First-principles data

1. Ga2TeSe [P-6m2]: r²SCAN+D3(BJ) calculated minimum direct energy gap 0.481 eV; vs measured: GaTe0.5Se0.5 (alloy, monoclinic, C2/m): band gap = 1.8 eV (nanostructure, photoluminescence)
2. ordered AlP0.5As0.25Sb0.25 [Pmm2, no. 25], +1.5% strain applied along the [001] axis: DFT-PBE strain energy 1.250 meV per atom, longitudinal stress in uniaxial tension (+) or compression (−) 1.145 GPa
3. LaVO2S [P4/mmm, no. 123]: DFT-PBEsol atomic volume 14.1 Å³/atom
4. wurtzite GaP, ε_biax = +0.75% in the (0001) plane: DFT (LDA) atomic volume 20.3 Å³/atom; vs measured: unstrained GaP (F-43m): volume = 20.24 Å³/atom (diffraction)
5. body-centered tetragonal Sn [I4/mmm, no. 139]: DFT-PBE DOS within ~0.2 eV of EF 0.539 states/eV per atom, mean Fermi speed 14.92 10⁵ m/s, isotropic shear modulus μ (Hill approximation) 7.18 GPa, VRH-averaged elastic modulus E 20.46 GPa, elastic modulus C11 57.61 GPa, elastic modulus C12 41.96 GPa; vs measured: Sn (I41/amd): shear modulus = 18 GPa (cast); Sn (tetragonal, I41/amd): Young's modulus = 49.9 GPa
6. Sr2HfSnO6 [I4/m]: DFT (LDA) (remark: doubtful) harmonic mean of the directional hole effective masses 1.928 m_0
7. Hf3S5Se, sheet: hybrid DFT (HSE06) IP 6.71 eV
8. ordered Mg0.5Zn0.5O [Cm, no. 8], ε_biax = +2% in the (100) plane: DFT (r2SCAN) distance from zinc to the furthest atom in its first coordination sphere 2.005 Å, strain perpendicular to the (100) plane -2.502 %
9. Ti2MoRu intermetallic [P4/mmm, no. 123]: MACE-MPA-0 (machine-learned potential) E_f -0.43 eV per atom
10. ordered Hf0.5Zr0.5N [P-1, no. 2]: DFT-PBEsol DOS within ~0.4 eV of EF 0.254 states/eV per atom
11. RbFeBO3 [P212121, no. 19]: PBE+U a-axis length 7.146 Å, cell length b 7.150 Å, lattice parameter c 7.183 Å
12. InAlSe3 [Cm]: optB88-vdW calculated minimum direct energy gap 1.205 eV
13. defect chalcopyrite HgAl2S4, P = 2 GPa: PBE0 calculated band gap Eg 4.10 eV
14. TiWO2 (titanium tungsten oxide) [P-6, no. 174]: DFT-PBE DOS within ~0.4 eV of EF 0.672 states/eV per atom
15. Ba4ZrTiSn2O12 [I4/mmm], +2% biaxial strain in the (100) plane, other dimensions held: DFT-PBEsol ⟨σ∥⟩ (tension positive) 6.989 GPa
16. ZrGeSiO6 [P2]: optB88-vdW CBM effective mass 0.78 m_0
17. In2GaAlN4 [Cm], +2.4% biaxial strain in the (001) plane: DFT-PBEsol harmonic mean of the directional hole effective masses 0.233 m_0, strain energy 12.00 meV per atom, ⟨σ∥⟩ (tension positive) 6.111 GPa
18. ordered Mg0.25Zn0.75S [Pm, no. 6]: DFT-PBEsol CBM effective mass 0.19 m_0
19. PtNi3Si4 (platinum nickel silicide) [Pmc21, no. 26], -2% strain applied along the [100] axis: DFT-PBE distance from nickel to the furthest atom in its first coordination sphere 2.811 Å, mean transverse strain ε_trans 0.755 %
20. InBNP [P3m1, no. 156], ε_biax = -2.4% in the (0001) plane: DFT-PBEsol lowest optical-branch frequency at the BZ center (negative for an imaginary mode) 126.2 1/cm
21. heazlewoodite (Ni3S2), -0.8% strain applied along the [11-20] axis: PET-OMAD-S (machine-learned potential) strain energy 0.387 meV per atom, longitudinal stress in uniaxial tension (+) or compression (−) -1.232 GPa
22. wurtzite GaSb [P63mc, no. 186], -1% strain applied along the [0001] axis: DFT-PBE mean transverse strain ε_trans 0.206 %
23. La4CuAlO8 (lanthanum copper aluminum oxide) [C2/m, no. 12]: DFT-PBEsol calculated band gap Eg 0.24 eV
24. CuFeP2O7 [C2]: DFT-PBEsol maximum spin magnetic moment on a single atom 3.907 Bohr magnetons
25. VPd3Ni2SiGe2 [Pm], +2.4% biaxial strain in the (001) plane: revTPSS magnetization M 0.18 μB/atom
26. BiSbTe3, sheet: DFT-PBEsol IP 5.16 eV
27. ZrTa intermetallic [P-3m1, no. 164]: DFT-PBE atomic volume 20.6 Å³/atom
28. Sc4GaN5 [Immm]: r²SCAN+rVV10 CBM effective mass 0.32 m_0
29. gamma-TiAl, with the lattice vectors of TiGa: DFT (r2SCAN) elastic modulus C13 112.7 GPa, elastic modulus C33 191.7 GPa, elastic modulus C44 139.8 GPa, Poisson's ratio νH in the Hill approximation 0.255, polycrystalline longitudinal sound velocity 7.881 km s⁻¹, S-wave velocity of the polycrystalline material 4.517 km s⁻¹; vs measured: unstrained TiAl (γ, P4/mmm): Poisson's ratio = 0.238
30. AlTaO4 [Cmc21]: DFT (r2SCAN) (remark: doubtful: it includes the strain energy of another functional's geometry) E_f -2.94 eV per atom
31. TiTaNi2Al4 intermetallic [Pmm2, no. 25]: SevenNet-0 (machine-learned potential) (remark: doubtful: it relaxed to a cell whose proportions differ from the given one's by over 8%; without LO-TO splitting) ω_max(Γ) 334 1/cm
32. rocksalt RbI: GLLB-SC harmonic mean of the directional hole effective masses 1.411 m_0